GGA-PBEsol predicts that Mg2SiO4 (Fddd) (remark: without LO-TO splitting) has a highest optical phonon frequency at Γ of 962 1/cm. Experiment gives Mg2SiO4 (Fd-3m) a highest zone-centre phonon of 834 cm⁻¹ (Raman).
r2SCAN meta-GGA gives BeHgMg2S4 (R3m) (remark: without LO-TO splitting) a highest optical phonon frequency at Γ of 598 1/cm.
rev-vdW-DF2 predicts that TiSeTe (P-3m1) (remark: without LO-TO splitting) has a highest optical phonon frequency at Γ of 290 1/cm.
r2SCAN meta-GGA predicts that AlAu2Cu9 (P-3m1) (remark: without LO-TO splitting) has a highest optical phonon frequency at Γ of 300 1/cm.
PET-OMAD-S (machine-learned potential) gives ordered KNa0.5Li0.5ZnSe2 (C222) (remark: without LO-TO splitting) a highest optical phonon frequency at Γ of 395 1/cm.
GGA-PBEsol predicts that In3AlN3Sb (P3m1) (remark: without LO-TO splitting) has a highest optical phonon frequency at Γ of 691 1/cm.
r2SCAN meta-GGA gives SrCa5Se6 (C2/m) (remark: without LO-TO splitting) a highest optical phonon frequency at Γ of 245 1/cm.
vdW-DF3-opt1 gives alpha-N (Pa-3) (at 2 GPa) (remark: without LO-TO splitting) a highest optical phonon frequency at Γ of 2339 1/cm. Experiment gives N2 (Pa-3) at ambient pressure a highest zone-centre phonon of 2328 cm⁻¹ (Raman).
PET-MAD-S 1.6 (machine-learned potential) gives Mg2NiN2 (C2/m) (+3% biaxial strain in the (001) plane) (remark: without LO-TO splitting) a highest optical phonon frequency at Γ of 712 1/cm.
r2SCAN meta-GGA predicts that ordered Cd0.2Hg0.8Te (Imm2) (remark: without LO-TO splitting) has a highest optical phonon frequency at Γ of 144 1/cm. Experiment gives Cd0.2Hg0.8Te (alloy, F-43m) a highest zone-centre phonon of 152 cm⁻¹ (film, 300 K, far-infrared reflectivity).
GGA-PBEsol gives ordered BeZnTe0.5Se1.5 (Pm) (ε_biax = +1% in the (100) plane) (remark: without LO-TO splitting) a highest optical phonon frequency at Γ of 494 1/cm.
GGA-PBEsol gives K3ClBr2 (P-3m1) (pressure: 0.5 GPa) (remark: without LO-TO splitting) a highest optical phonon frequency at Γ of 171 1/cm.
r2SCAN meta-GGA gives AcScTeO6 (P312) (-2% [0001] uniaxial strain) (remark: without LO-TO splitting) a highest optical phonon frequency at Γ of 704 1/cm.
HISS predicts that WC-type ZrTe (remark: without LO-TO splitting) has a highest optical phonon frequency at Γ of 217 1/cm.
PET-MAD-S 1.6 (machine-learned potential) gives RbNaZnF6 (P312) (at the lattice parameters of RbNaHgF6) (remark: without LO-TO splitting) a highest optical phonon frequency at Γ of 457 1/cm.
r2SCAN meta-GGA gives CdSnF6 (Fm-3m) (at the lattice parameters of CaSnF6) (remark: without LO-TO splitting) a highest optical phonon frequency at Γ of 618 1/cm.
GGA-PBEsol predicts that NbPt2 (Immm) (+1.6% biaxial (001) strain at constant perpendicular cell length) (remark: without LO-TO splitting) has a highest optical phonon frequency at Γ of 180 1/cm.
PET-OMAD-S (machine-learned potential) gives HfNi2P2 (P-3m1) (remark: without LO-TO splitting) a highest optical phonon frequency at Γ of 400 1/cm.
r2SCAN meta-GGA predicts that SnGe7Si4 (P1) (+1.6% biaxial strain in the (001) plane, other dimensions held) (remark: without LO-TO splitting) has a highest optical phonon frequency at Γ of 450 1/cm.
HSE06+D3(BJ) gives ZrTe2 (R-3m) (+2.4% uniaxial strain along [11-20], other dimensions held) (remark: without LO-TO splitting) a highest optical phonon frequency at Γ of 229 1/cm.
r2SCAN meta-GGA gives CuAl (P6/mmm) (remark: without LO-TO splitting) a highest optical phonon frequency at Γ of 357 1/cm.
GGA-PBEsol predicts that Mg2HgSeTe2 (Cm) (remark: without LO-TO splitting) has a highest optical phonon frequency at Γ of 275 1/cm.
r2SCAN meta-GGA gives Sr2PtH4 (I4/mmm) (remark: without LO-TO splitting) a highest optical phonon frequency at Γ of 2063 1/cm.
MACE-MPA-0+D3(BJ) (machine-learned potential) predicts that ordered In0.25Ga0.75P0.75As0.25 (Amm2) (+1% [001] uniaxial strain) (remark: without LO-TO splitting) has a highest optical phonon frequency at Γ of 361 1/cm.